First-principles data

Crystal & Symmetry & System & Theory & Remark & Result & lab value \\
\hline
Hf5CN4 & R-3m & +0.75% uniaxial strain along [1-100] & PBE & - & average strain perpendicular to the loading direction -0.200 % & - \\
half-Heusler MgAuSn & F-43m & - & PBEsol & - & density of states within about 0.2 eV of the Fermi energy 0.338 states/eV per atom; mean carrier speed at the Fermi energy 10.13 10⁵ m/s; VRH shear modulus G 30.64 GPa; Young's modulus (Voigt–Reuss–Hill average) 81.31 GPa; elastic tensor component C$_{11}$ 111.8 GPa; elastic tensor component C$_{12}$ 61.53 GPa & - \\
BaCa$_2$Sb$_2$ & P$\bar{3}$m1, #164 & - & PET-OMat-S (machine-learned potential) & - & bulk elastic modulus 30 GPa & - \\
AlBBaF$_2$O$_3$ & P$\bar{6}$2c, #190 & (0001) in-plane biaxial strain of -0.5% & optB88-vdW & - & computed band gap 6.52 eV & unstrained AlBBaF2O3 (P-62c): optical gap 7.52 eV (UV absorption edge) \\
LiO$_3$Ta & Cmcm, #63 & - & SevenNet-l3i5 (machine-learned potential) & - & average volume per atom 14.7 Å³ per atom & LiO3Ta (R3c): volume 10.56 Å³/atom (diffraction) \\
BiNbO$_7$Y$_2$ & Imma, #74 & - & PBE & - & effective mass of electrons 0.76 m0 & - \\
Ba$_2$O$_6$SnTi & P4/mmm, #123 & (110) in-plane biaxial strain of -3% & PBE & doubtful & strain energy 27.35 meV atom⁻¹ & - \\
KMgP & P4/nmm, #129 & - & PET-OMat-S (machine-learned potential) & - & VRH shear modulus G 20.36 GPa; Young's modulus (Voigt–Reuss–Hill average) 49.66 GPa; elastic tensor component C$_{11}$ 72.04 GPa; elastic tensor component C$_{12}$ 8.99 GPa; elastic tensor component C$_{13}$ 16.64 GPa; elastic tensor component C$_{33}$ 41.89 GPa & - \\
B$_2$CMo$_3$ & Amm2, #38 & - & PET-OMAD-S (machine-learned potential) & - & bulk elastic modulus 280 GPa & - \\
Ag$_2$HgSr & Cmcm, #63 & uniaxially strained by +3.6% along [001] & PBE & doubtful & strain energy 2.653 meV atom⁻¹ & - \\
NbO$_6$Rb$_2$Sb & Fm$\bar{3}$m, #225 & - & PET-OMAD-S (machine-learned potential) & - & longitudinal sound speed in the polycrystalline material 7.181 km s⁻¹; isotropic aggregate V$_S$ 4.268 km s⁻¹; Debye characteristic temperature from elastic data 597.3 K & - \\
MnGa2O4 & Fd-3m & - & MACE-MPA-0+D3(BJ) (machine-learned potential) & - & average volume per atom 11.1 Å³ per atom & - \\
MoSeTe & P$\bar{6}$m2, #187 & (0001) biaxial strain, ε$_∥$ = +2.25%, ε$_⊥$ = 0 & rev-vdW-DF2 & doubtful: the gap is so narrow that the bands may be inverted & reciprocal of the direction-averaged inverse hole effective mass 0.867 m0 & - \\
MoO$_6$Te & P4/mbm, #127 & - & PBEsol & doubtful: the gap is so narrow that the bands may be inverted & effective mass of electrons 0.18 m0 & - \\
S$_2$Zr & - & isolated sheet & PBE & - & lowest zone-center optical phonon frequency (negative if imaginary) 142.7 cm⁻¹ & - \\
Br$_6$Cs$_2$Sn & Fm$\bar{3}$m, #225 & fixed Cs$_2$SnI$_6$ cell & PBE & - & bulk elastic modulus 3 GPa & - \\